crystal  space group  theory  cell volume per atom [Å³ per atom]  observed
SrSn2O3  Pnma  r2SCAN  18.7  -
perovskite lanthanum lutetium oxide  -  HSE06  14.7  -
Co8P4O16BrF3  P1, #1  r2SCAN+U  11.5  -
Cu3PdCa4  Pmm2, #25  r2SCAN  23.6  -
Sn8ZrMg16Ge7P32  I-4, #82  r2SCANh  23.6  -
Zr4CuO2  Cmcm  r2SCAN  15.2  -
B2 ScCu  Pm-3m  r2SCAN  16.9  volume = 17.26 Å³/atom (diffraction)
RuNiS4  P2_1/c, #14  r2SCAN  15.1  -
Sn2Ge4Te7  R-3m, #166  r2SCAN+rVV10  28.9  -
ordered Mg0.75Zn0.25Se  Pmn2_1, #31  r2SCAN  25.4  -
Mg2BaSi2O7  Cmcm, #63  r2SCAN+rVV10  13.9  Mg2BaSi2O7 (C2/c): volume = 13.19 Å³/atom (diffraction)
Sr4ZrSn5O16  Cm  r2SCANh  15.5  -
AlAg2BS4  I-4, #82  B3LYP  19.6  -
NaRuAs  P4/nmm  r2SCAN  19.0  -
Ca3ZnZr4As8O32  I-42m, #121  B3LYP  12.4  -
Y2FeC4  Ibam  r2SCAN  12.9  -